Computed values

ordered Ta0.6Nb0.4 (I4/mmm) was studied in r²SCAN, where its energy width of the hyperbolic regime equals 0.00 eV, its CIE 1976 a,b chroma equals 7, its CIELAB L* equals 71.7, its CIELAB a* equals 5, its b* (yellowness/blueness) equals -4 and its lowest plasma energy ħω_p over all polarisations equals 8.09 eV.
Within r²SCAN, TaMn2 (P63/mmc) is found to have a modulus of rigidity (G) of 115 GPa and a modulus of elasticity of 262 GPa.
magnesium indium telluride (I-4) was studied in r²SCAN, where its volume equals 36.2 Å^3/atom.
CdIn2SnAs4 (I-42m) was studied in r²SCAN+rVV10, where its volume equals 28.1 Å^3/atom.
Within r²SCAN, barite (barium sulfate) is found to have an enthalpy of formation of -2.45 eV/atom. Experimentally, it has a formation enthalpy of -1465 kJ/mol, or -2.531 eV/atom (barite, 298 K).
Within Boltzmann equation in the hybrid HSE06, with Hf's mass set to 28.1, hafnium silicate (I41/amd) (temperature: 300, grain: 20, mass of: Hf, mass: 28.1) is found to have an average κ_L at 300 K (HSE06 BTE, one element's mass modified) of 31.66 W m-1 K-1, a lattice thermal conductivity along the most conductive direction at 300 K from the Boltzmann transport equation (HSE06, atomic mass of one element changed) of 37.13 W m-1 K-1, a phonon thermal conductivity κ_ph in the lowest-κ direction at 300 K, from the Boltzmann equation with the HSE06 hybrid functional and a modified mass for one element of 28.92 W m-1 K-1, a ratio of maximum to minimum directional lattice thermal conductivity at 300 K from the Boltzmann transport equation with HSE06 and a modified atomic mass for one element of 1.28, an average isotopically pure lattice thermal conductivity at 300 K (BTE, HSE06, atomic mass of one element changed) of 31.83 W m-1 K-1 and an average fractional linewidth Γ/ω at T = 300 K from the HSE06 phonon BTE with a fictitious mass for one atomic species of 0.75 %.
Sr2InTaO6 (I4/m) was studied in HSE06, where its computed VBM–CBM gap equals 5.95 eV. Measurements on Sr2InTaO6 (P21/c) find a band gap of 3.84 eV (powder, diffuse reflectance).
La6IrO12 (R-3) was studied in r²SCAN, where its volume equals 16.0 Å^3/atom.